Computed values

## NiAs-type PtBi (space group P63/mmc), at 3 GPa
DFT (PBEsol) results
density of states within about 0.2 eV of the Fermi energy: 0.452 states/eV per atom
Fermi-surface average of v_F: 9.076 10⁵ m/s

## K4ZnP2 (space group R-3m, #166)
DFT (PBEsol) results
lattice parameter along the a axis: 5.580 angstrom
lattice parameter c: 25.94 angstrom
crystallographic density D_x: 2.021 g/cm³
mean nearest-neighbour distance: 2.811 angstrom
measured: a = 5.664 Å (single crystal, single-crystal X-ray diffraction)

## Fe7Pd (space group Cmmm, #65)
DFT (PBEsol) results
density of states within about 0.2 eV of the Fermi energy: 0.930 states/eV per atom
spin polarization around the Fermi energy: 0.59 %
largest local magnetic moment (spin contribution): 2.689 μ_B

## Cd2ZnSeTe2 (space group P3m1, #156), +1.6% isotropic strain within the (10-10) plane
MS2 results
remark: doubtful: it includes the strain energy of another functional's geometry
ΔE vs. the undeformed cell: 3.106 meV atom⁻¹

## SnSe2, 2D sheet, biaxially strained in plane by +3%
DFT (r2SCAN) results
valence band maximum below the vacuum level: 6.61 eV

## antifluorite Li2Te (space group Fm-3m, #225)
DFT (PBEsol) results
static ε_r: 8.4

## In3NAsSb (space group P3m1, #156)
PET-MAD-S 1.6 (machine-learned potential) results
min. optical phonon freq. at Γ (imag. as negative): 23.52 cm⁻¹

## KNbO3 (space group Amm2), started as Amm2
DFT (PBEsol) results
average volume per atom: 12.8 Å3/atom
measured: volume 12.94 Å³/atom (diffraction)